{"compound": "monoclinic MgBePbSiAs4", "space_group": "C2, #5", "method": "PET-MAD-S 1.6+D3(BJ) (machine-learned potential)", "mean atomic volume [Å³/atom]": 23.1}
{"compound": "cubic Laves phase NpIr2", "method": "PET-OMat-S (machine-learned potential)", "mean atomic volume [Å³/atom]": 17.9, "measured": "volume 17.64 Å³/atom (diffraction)"}
{"compound": "monoclinic C2H4O2SSe", "space_group": "Pc, #7", "system": "-3% uniaxial strain along [010]", "method": "HSE06+D3", "mean atomic volume [Å³/atom]": 11.8, "measured": "unstrained C2H4O2SSe (Pc): volume 11.87 Å³/atom (173 K, diffraction)"}
{"compound": "hexagonal TaCu5", "space_group": "P-62m, #189", "method": "PBEsol", "mean atomic volume [Å³/atom]": 12.5}